Computed values

GGA-PBEsol predicts that orthorhombic Lu$_{4}$CO$_{3}$ [Cmmm, no. 65] (-1.5% (001) biaxial strain) has a density of electronic states g(E) within roughly 0.2 eV on either side of the Fermi level of 0.246 states/eV per atom, an E$_{strain}$ of 7.005 meV/atom and a mean in-plane stress σ$_{∥}$ (positive = tensile) of -5.550 GPa. HSE gives rock-salt SnP a density of electronic states g(E) within roughly 0.2 eV on either side of the Fermi level of 0.312 states/eV per atom and a mean Fermi velocity ⟨v$_{F}$⟩ of 14.23 10⁵ m/s. DFT-LDA gives trigonal Al$_{2}$Co$_{3}$Si [P$\bar{3}$m1, no. 164] a density of electronic states g(E) within roughly 0.2 eV on either side of the Fermi level of 0.700 states/eV per atom, a spin polarisation of the electronic states near the Fermi level of 17.13 % and a maximum site-projected spin moment of 0.265 μB. GGA-PBEsol gives rhombohedral CoLa$_{2}$ [R$\bar{3}$m, no. 166] (using the La$_{2}$Rh cell parameters) a density of electronic states g(E) within roughly 0.2 eV on either side of the Fermi level of 1.059 states/eV per atom and a mean Fermi velocity ⟨v$_{F}$⟩ of 3.490 10⁵ m/s. rev-vdW-DF2 gives monoclinic Hf$_{3}$SSe$_{3}$Te$_{2}$ [Cm, no. 8] (-1.6% (100) biaxial strain) a density of electronic states g(E) within roughly 0.2 eV on either side of the Fermi level of 0.166 states/eV per atom, an E$_{strain}$ of 2.668 meV/atom and a mean in-plane stress σ$_{∥}$ (positive = tensile) of -0.963 GPa. GGA-PBEsol predicts that Ti2FeRuCo2Al2 [P-4m2] has a density of electronic states g(E) within roughly 0.2 eV on either side of the Fermi level of 0.125 states/eV per atom, a modulus of rigidity (Hill average) of 129.5 GPa, an isotropic Young's modulus in the Voigt–Reuss–Hill (VRH) scheme of 322.6 GPa, an elastic stiffness coefficient c$_{11}$ of 382.4 GPa, an elastic stiffness coefficient c$_{12}$ of 127.3 GPa and an elastic stiffness coefficient c$_{13}$ of 123.6 GPa. r2SCAN-L gives hexagonal SnAl$_{2}$Mn [P6$_{3}$/mmc, no. 194] a density of electronic states g(E) within roughly 0.2 eV on either side of the Fermi level of 0.696 states/eV per atom. DFT-LDA gives tetragonal PtPdSi$_{2}$ [P4mm, no. 99] a density of electronic states g(E) within roughly 0.2 eV on either side of the Fermi level of 0.195 states/eV per atom and a mean Fermi velocity ⟨v$_{F}$⟩ of 7.265 10⁵ m/s. vdW-DF3-opt2 predicts that monoclinic Re$_{2}$Y$_{2}$CSi$_{2}$ [C2/m, no. 12] (P = 6 GPa) has a density of electronic states g(E) within roughly 0.2 eV on either side of the Fermi level of 0.535 states/eV per atom. HSE gives tetragonal Rh$_{6}$CrLu [P4/mmm, no. 123] a density of electronic states g(E) within roughly 0.2 eV on either side of the Fermi level of 0.465 states/eV per atom, a modulus of rigidity (Hill average) of 130.5 GPa, an isotropic Young's modulus in the Voigt–Reuss–Hill (VRH) scheme of 329.5 GPa, an elastic stiffness coefficient c$_{11}$ of 370.6 GPa, an elastic stiffness coefficient c$_{12}$ of 173.3 GPa and an elastic stiffness coefficient c$_{13}$ of 160.3 GPa. TM predicts that Zr2HgSn [P4/mmm] has a density of electronic states g(E) within roughly 0.2 eV on either side of the Fermi level of 0.752 states/eV per atom and a mean Fermi velocity ⟨v$_{F}$⟩ of 4.083 10⁵ m/s. r²SCAN predicts that Cu2Ag [C2/m] has a density of electronic states g(E) within roughly 0.2 eV on either side of the Fermi level of 0.282 states/eV per atom and an E − E(P63/mmc) of -114.1 meV/atom. r²SCAN predicts that trigonal Cr$_{5}$Si [P$\bar{3}$m1, no. 164] (using the Fe$_{5}$Si cell parameters) has a density of electronic states g(E) within roughly 0.2 eV on either side of the Fermi level of 0.776 states/eV per atom. HSE gives tetragonal Al$_{2}$O [I4$_{1}$/amd, no. 141] (using the Sc$_{2}$O cell parameters) a density of electronic states g(E) within roughly 0.2 eV on either side of the Fermi level of 0.236 states/eV per atom. HSE gives monoclinic Zn$_{4}$CuAg [C2/m, no. 12] (-1.5% (100) biaxial strain) (remark: doubtful: it relaxed to a cell whose proportions differ from the given one's by over 8%) a density of electronic states g(E) within roughly 0.2 eV on either side of the Fermi level of 0.185 states/eV per atom, an E$_{strain}$ of 2.098 meV/atom and a mean in-plane stress σ$_{∥}$ (positive = tensile) of -1.387 GPa. GGA-PBEsol predicts that GeSiCSn [Pmm2] has a density of electronic states g(E) within roughly 0.2 eV on either side of the Fermi level of 0.169 states/eV per atom. vdW-DF3-opt1 gives Al5N2P2As [I-4m2] a density of electronic states g(E) within roughly 0.2 eV on either side of the Fermi level of 0.067 states/eV per atom. r2SCAN+D3(BJ) predicts that trigonal Zr$_{3}$Se$_{2}$Te$_{4}$ [P$\bar{3}$m1, no. 164] (under biaxial strain of -2.25% in the (0001) plane, other dimensions fixed) has a density of electronic states g(E) within roughly 0.2 eV on either side of the Fermi level of 0.260 states/eV per atom, an E$_{strain}$ of 9.480 meV/atom and a mean in-plane stress σ$_{∥}$ (positive = tensile) of -2.317 GPa. GGA-PBEsol predicts that trigonal Al$_{3}$Pt$_{2}$ [P$\bar{3}$m1, no. 164] (+1.2% strain applied along the [0001] axis) has a density of electronic states g(E) within roughly 0.2 eV on either side of the Fermi level of 0.171 states/eV per atom, an E$_{strain}$ of 1.768 meV/atom and a uniaxial tensile stress (negative in compression) of 2.979 GPa. DFT-LDA predicts that tetragonal CoV$_{5}$Si$_{2}$ [P$\bar{4}$m2, no. 115] has a density of electronic states g(E) within roughly 0.2 eV on either side of the Fermi level of 0.773 states/eV per atom. GGA-PBEsol gives antiperovskite Sc3InN [Pm-3m] a density of electronic states g(E) within roughly 0.2 eV on either side of the Fermi level of 0.463 states/eV per atom. optB88-vdW gives Hf3IrPdIn3 [P-6] (+2% biaxial strain in the (11-20) plane) a density of electronic states g(E) within roughly 0.2 eV on either side of the Fermi level of 0.403 states/eV per atom. HSE gives tetragonal AlFe$_{2}$Ti [P4/mmm, no. 123] (-0.75% (100) biaxial strain) a density of electronic states g(E) within roughly 0.2 eV on either side of the Fermi level of 0.353 states/eV per atom and a maximum site-projected spin moment of 0.043 μB. HSE12s+SOC predicts that LaAu [P63/mmc] has a density of electronic states g(E) within roughly 0.2 eV on either side of the Fermi level of 0.759 states/eV per atom and a mean Fermi velocity ⟨v$_{F}$⟩ of 2.530 10⁵ m/s. PBEsol+SOC predicts that NpNi2Si2 [I4/mmm] (remark: not the ground state; doubtful) has a density of electronic states g(E) within roughly 0.2 eV on either side of the Fermi level of 2.291 states/eV per atom and a maximum site-projected spin moment of 0.025 μB. PBEsol+SOC predicts that MnMgGe [I4mm] has a density of electronic states g(E) within roughly 0.2 eV on either side of the Fermi level of 1.020 states/eV per atom, a maximum site-projected spin moment of 2.766 μB and a magnitude of the largest atomic orbital magnetic moment of 0.051 μB. When MnMgGe (P4/nmm) is measured, the ordered moment is 2.9 μB (powder, for Mn, 2 K, neutron diffraction). GGA-PBEsol gives tetragonal Ga$_{2}$CuRh$_{2}$MnTi$_{2}$ [P$\bar{4}$m2, no. 115] a density of electronic states g(E) within roughly 0.2 eV on either side of the Fermi level of 0.345 states/eV per atom, a modulus of rigidity (Hill average) of 85.80 GPa, an isotropic Young's modulus in the Voigt–Reuss–Hill (VRH) scheme of 225.2 GPa, an elastic stiffness coefficient c$_{11}$ of 327.1 GPa, an elastic stiffness coefficient c$_{12}$ of 112.9 GPa and an elastic stiffness coefficient c$_{13}$ of 162.8 GPa. GGA-PBEsol gives monoclinic Ni$_{5}$Ge [C2/m, no. 12] (under biaxial strain of +2% in the (100) plane, other dimensions fixed) a density of electronic states g(E) within roughly 0.2 eV on either side of the Fermi level of 1.365 states/eV per atom, a spin polarisation of the electronic states near the Fermi level of -25.61 %, a maximum site-projected spin moment of 0.188 μB, an E$_{strain}$ of 12.63 meV/atom and a mean in-plane stress σ$_{∥}$ (positive = tensile) of 8.949 GPa. rVV10 gives Ta5Ru [Cmmm] (+1.5% shear strain between [010] and [100]) a density of electronic states g(E) within roughly 0.2 eV on either side of the Fermi level of 0.814 states/eV per atom, an E$_{strain}$ of 0.890 meV/atom and a tangential stress of 1.114 GPa. GGA-PBEsol gives Ag4SnSb [P4mm] a density of electronic states g(E) within roughly 0.2 eV on either side of the Fermi level of 0.284 states/eV per atom, a modulus of rigidity (Hill average) of 14.00 GPa, an isotropic Young's modulus in the Voigt–Reuss–Hill (VRH) scheme of 39.91 GPa, an elastic stiffness coefficient c$_{11}$ of 110.2 GPa, an elastic stiffness coefficient c$_{12}$ of 73.19 GPa and an elastic stiffness coefficient c$_{13}$ of 72.98 GPa. GGA-PBEsol predicts that hexagonal Zr$_{2}$SbP [P6$_{3}$/mmc, no. 194] has a density of electronic states g(E) within roughly 0.2 eV on either side of the Fermi level of 0.241 states/eV per atom. DFT-LDA predicts that tetragonal InScLu$_{2}$N [P4/mmm, no. 123] has a density of electronic states g(E) within roughly 0.2 eV on either side of the Fermi level of 0.421 states/eV per atom.